{"formula": "ScAlN2", "sg": "R-3m, rhombohedral", "xc": "CHGNet 0.3.0+D3(BJ) (machine-learned potential)", "volume [Å³ per atom]": 10}
{"formula": "CdGa4As4S", "sg": "R3m", "xc": "PBEsol", "volume [Å³ per atom]": 23}
{"formula": "NiIn2", "sg": "Fm-3m, cubic", "xc": "BLYP", "volume [Å³ per atom]": 22}
{"formula": "Sb3AlAs4", "sg": "P3m1", "xc": "PET-OMAD-S (machine-learned potential)", "volume [Å³ per atom]": 32}
{"formula": "AgIn3P2Se2", "sg": "P-4m2", "xc": "OFR2", "volume [Å³ per atom]": 26}
{"formula": "Sc4Ir", "sg": "P-1, triclinic", "xc": "r²SCAN", "volume [Å³ per atom]": 22}
{"formula": "Pt4S2Se5Te", "sg": "P3m1", "case": "+0.5% biaxial strain in the (0001) plane", "xc": "r2SCAN+D3(BJ)", "volume [Å³ per atom]": 21}
{"formula": "Zr3Pt", "sg": "Pm-3n, cubic", "xc": "SevenNet-0 (machine-learned potential)", "volume [Å³ per atom]": 20}
{"formula": "trigonal BaSi2", "case": "-1.5% biaxial strain parallel to (0001)", "xc": "HSE06", "volume [Å³ per atom]": 25, "measured": "unstrained BaSi2 (P-3m1): volume = 25.20 Å³/atom (diffraction)"}
{"formula": "La2Rh4ZnGe3", "sg": "P-4m2, tetragonal", "xc": "r²SCAN", "volume [Å³ per atom]": 19}
{"formula": "ZrHfAg", "sg": "P4/nmm, tetragonal", "xc": "PET-OMAD-S (machine-learned potential)", "volume [Å³ per atom]": 20}
{"formula": "Ti4Ni4In2BiSb", "sg": "I-4, tetragonal", "xc": "HISS", "volume [Å³ per atom]": 17}
{"formula": "Ar", "sg": "Pm-3n, cubic", "xc": "HSE06+D3", "remark": "doubtful: two programs disagree under rVV10", "volume [Å³ per atom]": 45}
{"formula": "AlNbO4", "sg": "F-43m, cubic", "xc": "PBEsol", "volume [Å³ per atom]": 24}
{"formula": "YV2Ge2", "sg": "I4/mmm, tetragonal", "xc": "rSCAN", "volume [Å³ per atom]": 17}
{"formula": "Co5Ge", "sg": "P2/m, monoclinic", "xc": "r2SCAN+rVV10", "volume [Å³ per atom]": 11}